## Hf2ZnC [Cmcm]
DFT-r2SCAN results
volume: 15.6 Å³/atom

## GdTe2 [P4/nmm], (100) surface plane, film thickness 8.8 Å
DFT-HSE06 results
electron affinity: 4.51 eV

## RuRh4Al5 [P4/mmm], Pd incorporated on the Ru sublattice (Pd_Ru), substitution level 1/4
DFT-HSE06 results
density of states within about 0.4 eV of the Fermi level: 0.135 states/eV per atom

## TaTiRu4Rh2Al4 [I4mm]
MACE-MPA-0 (machine-learned potential) results
shear modulus (Hill average): 106.8 GPa
Young's modulus (Hill average): 274.4 GPa
highest zone-centre vibration of the computed cell: 346.9 cm⁻¹
energy of mixing from TiRu2RhAl2 and TaRu2RhAl2 in the P4mm structure: -9.057 meV/atom
Poisson's ratio (Hill average): 0.285
longitudinal speed of sound in a polycrystal: 6.203 km/s

## BaIrCu [C2/m], (100) surface, 21.2 Å film
DFT-PBEsol results
surface energy: 0.63 J/m2

## V2Mo [I4/mmm]
mBEEF results
remark: doubtful: it includes the strain energy of another functional's geometry
energy of formation: -0.11 eV/atom

## MgZr4Cu [P4/mmm], (101) surface plane, film thickness 12.1 Å
HISS results
density of states within about 0.2 eV of the Fermi level: 0.610 states/eV per atom

## Zr5N5O2 [C2/m], neutral C in an interstitial position (C_i), 36-atom supercell, referenced to the pure elements
DFT-PBEsol results
defect formation energy: 2.42 eV

## In2Ga2STe3 [R3m], (11-20) surface plane, film thickness 8.3 Å
DFT-PBEsol results
density of states within about 0.2 eV of the Fermi level: 0.299 states/eV per atom

## CoPtZn2 [Fm-3m], (110) surface plane, film thickness 8.3 Å
DFT-HSE06 results
net moment: 0.43 μB/atom

## In2Al2AsSb3 [Cm], neutral As antisite on the In site (As_In) (site 1 of 4), 48-atom supercell, referenced to the pure elements
SCAN+rVV10 results
remark: doubtful: it includes the strain energy of another functional's geometry
defect formation energy: 1.36 eV

## LaPtNi4 [Cmmm]
DFT-PBEsol results
net moment: 0.11 μB/atom

## Ca4MgAg3 [P4/mmm]
MS-PBEl results
density of states within about 0.4 eV of the Fermi level: 0.709 states/eV per atom

## InSiTe3 [P-31m], Be substituting for In, 1 in 6
rVV10+SOC results
calculated gap between filled and empty levels: 0.000 eV

## RuIr2Si2 [P-3m1], (0001) surface, 10.2 Å film
DFT-r2SCAN results
mean distance to the nearest neighbour: 2.400 Å
distance between the film's outermost nuclei: 8.230 Å
shortest distance between two atoms: 2.377 Å

## Ti3MnPd4 [P4/mmm]
DFT-r2SCAN results
volume: 14.7 Å³/atom

## Sc3Cu [Pnma], (100) surface plane, film thickness 9.2 Å
HISS results
work function: 2.74 eV

## Fe5Ga3 [Cmmm]
DFT-r2SCAN results
density of states within about 0.4 eV of the Fermi level: 0.544 states/eV per atom
spin polarisation near the Fermi level: -35.19 %
largest spin moment on one atom: 2.625 μB

## LaPdNiSb2 [P4/nmm], (100) surface plane, film thickness 9.1 Å
BEEF-vdW results
density of states within about 0.2 eV of the Fermi level: 0.611 states/eV per atom

## Pt8Ni [I4/mmm], (001) surface, 7.7 Å film
MEAM (force field) results
surface energy: 2.22 J/m2

## Sr2AgCu3P4 [P-4m2], neutral native Ag interstitial (Ag_i), 30-atom supercell, referenced to the pure elements
rev-vdW-DF2 results
remark: doubtful: it includes the strain energy of another functional's geometry
defect formation energy: 2.32 eV

## SrAu2Zn2 [P4/nmm], (100) surface plane, film thickness 6.8 Å
DFT-r2SCAN results
calculated band gap: 0.00 eV

## SeO3 [P6_322]
DFT-r2SCAN results
volume: 9.2 Å³/atom
expt.: SeO3 (P-421c): volume 15.32 Å³/atom (diffraction)

## Cd3Hg2S3Se2 [C2], (100) surface plane, film thickness 9.4 Å
PET-MAD-S 1.6 (machine-learned potential) results
surface energy: 0.53 J/m2